First-principles data

Task: estimate the HSE12s result for a (010)-oriented Ti2Te3 surface (C2/m) (7.5 Å slab).
Answer: calculated smallest direct gap 0.760 eV

Measurements on Ag2CdGeS4 (Pna21) find an optical gap of 2.32 eV (at an unstated temperature, by diffuse reflectance spectroscopy).
Q: What does DFT (PBEsol) give for Ag2CdGeS4 (I-42m)?
A: The calculated smallest direct gap is 0.421 eV.

Q: What does HISS give for the (110) surface of KVCl6 (F-43m) (6.8 Å film)?
A: The calculated smallest direct gap is 2.570 eV.

Task: estimate the HSE12s result for hexagonal YH3O3.
Answer: calculated smallest direct gap 5.915 eV